* Sb₂Se₃, 2D sheet: r²SCAN ionization potential (IP) 5.5 eV
* AlIn₂Sb₂As (112̄0) (P3m1, #156), film 8.9 angstroms in thickness: GGA-PBEsol surface energy per unit area 0.5 J/m^2
* orthorhombic ZnSiN₂ (Pna2₁, #33): GGA-PBE (remark: doubtful: it includes the strain energy of another functional's geometry) formation energy from the elements -0.7 eV/atom
* ZnScInO₄ (R3m, #160), aluminum incorporated on the indium sublattice (AlIn), site fraction 1/4: GGA-PBE (remark: doubtful: it includes the strain energy of another functional's geometry) energy of substitution -2.4 eV
* HfTiCN (R3m, #160), neutral carbon-on-nitrogen antisite (CN), periodic cell with 28 atoms: GGA-PBE mean outward displacement of first-shell atoms from the defect site -0.012 Å, maximum host-atom displacement Δr_max 0.020 Å
* cubic PdSe₂ (001), film 9.4 angstroms in thickness: GGA-PBE vacuum work function 4.9 eV [experimental value: PdSe2 (puckered pentagonal layered, Pbca): work function 4.88 eV (film, 20 layers, Kelvin probe force microscopy)]
* Ir₃CaSrO₈ (R3m, #160): GGA-PBE (remark: doubtful: it includes the strain energy of another functional's geometry) E_mix (ref. Ca₂Ir₃O₈ and Sr₂Ir₃O₈, both R3̄m) 4.020 meV atom⁻¹
* hcp Cu (101̄1), film 9.8 angstroms in thickness: PBEsol+D3(BJ) (remark: doubtful: it includes the strain energy of another functional's geometry) surface energy per unit area 2.6 J/m^2 [experimental value: Cu (Fm-3m): mean surface energy 1.67 J/m²]
* RuTiBa₂O₆ (P4/mmm, #123): GGA-PBEsol formation energy from the elements -2.6 eV/atom
* V₃C₂F (P4̄m2, #115), tin incorporated on the vanadium sublattice (Sn_V) (4-fold site), with 16.7% tin: GGA-PBEsol DOS within ~0.4 eV of EF 0.719 states/eV per atom, spin polarization ratio near the Fermi energy 28.16 %, total spin moment ms of the cell 3.232 Bohr magnetons, maximum site-projected spin moment 0.837 Bohr magnetons
* Pt₅PdFe₂ (Fmmm, #69): SevenNet-l3i5 (machine-learned potential) cell volume per atom 15 Å^3/atom
* WC-type NbN (112̄0) (P6̄m2, #187), film 7.4 angstroms in thickness: GGA-PBE vacuum work function 4.1 eV [experimental value: NbN (phase not stated): work function 3.92 eV]